SevenNet-0 (machine-learned potential) gives CaCuTeF in P4/nmm (biaxially strained by +1.5% in the (001) plane) (remark: without LO-TO splitting) an ω_max(Γ) of 252 cm^-1.
rVV10 gives Ga₃BiSeTe₅ in Cm an E_form of -0.21 eV/atom.
SevenNet-0 (machine-learned potential) predicts that Mn₃HgS₂Se₂ in R3m (remark: not the ground state) has a bulk modulus K of 52 GPa.
GGA-PBEsol predicts that Ga₂AlN₂P in Imm2 (biaxially strained by +0.8% in the (001) plane) has a mean atomic volume of 13.8 Å³ per atom.
r2SCAN meta-GGA predicts that Ti₆BSb₂ in P6̄2m has a mean atomic volume of 16.7 Å³ per atom.
PBEsol+D3(BJ) predicts that SrZn2N2 in P-3m1 (remark: doubtful: it includes the strain energy of another functional's geometry) has an E_form of -0.45 eV/atom.
GGA-PBEsol gives CdZn3Se4 in Pmm2 a mean atomic volume of 23.7 Å³ per atom.
r2SCAN meta-GGA predicts that Sn₃Ge₃C₂ in R3m has an E_form of 0.46 eV/atom.
OFR2 predicts that HfAl7 in Fm-3m has an electronic density of states near the Fermi level (within about 0.2 eV) of 0.534 states/eV per atom.
PET-OMat-S (machine-learned potential) predicts that CdTe in Pmmn has an orientation-averaged phonon thermal conductivity at 300 K of 1.290 W m-1 K-1 and a mean κ_lat of the monoisotopic crystal at T = 300 K of 1.298 W m-1 K-1. Measurements on CdTe (F-43m) find a thermal conductivity of 7.5 W/(m K) (300 K).
r2SCAN meta-GGA gives MgZn₂Se₃ in P3̄m1 a theoretical density of 5.599 g/cm³, an average nearest-neighbour interatomic distance of 2.673 Å, a lattice parameter a of 3.800 Å, a unit-cell parameter c of 9.297 Å and an avg. NN distance at the Se site (6 neighbors) of 2.686 Å.
PET-OMAD-S (machine-learned potential) predicts that CuInCl₄ in I4̄ has an elastic tensor component C44 of 7.98 GPa, a polycrystalline Poisson's ratio ν (Hill average) of 0.132, a longitudinal wave speed c_L in a polycrystal of 1.873 km/s, a transverse wave speed c_T in a polycrystalline solid of 1.220 km/s and a Θ_D (elastic) of 132.0 K.
PET-OMAD-S (machine-learned potential) gives L10 TaIr (remark: without LO-TO splitting) an ω_max(Γ) of 183 cm^-1.
mTASK gives spinel Ni₂GeO₄ (biaxially strained by +1% in the (001) plane) a net spin moment of 0.57 Bohr magnetons per atom.
r2SCAN meta-GGA predicts that InAlGa2Se6 in Cm has an E_form of -0.71 eV/atom.
PBEsol+SOC gives Ru₂Cu₃ in I4/mmm an electronic density of states near the Fermi level (within about 0.2 eV) of 1.078 states/eV per atom.
GGA-PBEsol predicts that Mg₂Ti₄CN in P3̄m1 has a resistivity ρ at 300 K of 28.0 micro-ohm cm.
evGW@r²SCAN predicts that Li₂ZnPbO₄ in I4̄2m has a theoretical lowest direct band-gap energy E_dir of 3.092 eV.
GGA-PBEsol predicts that TiSi2-type RuAl₂ (at 2 GPa) has a lattice parameter a of 4.684 Å, a lattice constant b of 7.942 Å, a unit-cell parameter c of 8.745 Å, a theoretical density of 6.330 g/cm³, an average nearest-neighbour interatomic distance of 2.559 Å and a minimum first-shell distance around Ru of 2.559 Å. Experiment gives RuAl2 (Fddd) a = 4.715 Å (on the paper's own axes). Experiment gives RuAl2 (Fddd) at ambient pressure a density of 6.206 g/cm³ (X-ray).
MACE-MPA-0 (machine-learned potential) gives Ag2CdSnS4 in I-42m an E_form of -0.36 eV/atom. In experiments on Ag2CdSnS4 (phase not stated), the formation enthalpy is -383.3 kJ/mol (298 K).
GGA-PBEsol predicts that Ca₂MnTeO₆ in Fm3̄m (remark: not the ground state; doubtful: the k-mesh, or the interpolation on it, may be too coarse; without LO-TO splitting) has an ω_max(Γ) of 630 cm^-1.
GGA-PBEsol predicts that Ga₃AlP₂As₂ in R3m (biaxially strained by +1% in the (112̄0) plane) has a strain energy of 2.187 meV per atom and a ⟨σ_∥⟩ (tension positive) of 1.619 GPa.
HSE03 gives MoSi2-type Ti₂Pd (remark: without LO-TO splitting) an ω_max(Γ) of 327 cm^-1.
MACE-MPA-0 (machine-learned potential) gives LaRh₂Pt₃ in Cmmm a frequency of the lowest Γ-point optical mode (negative values denote imaginary frequencies) of 55.62 cm^-1.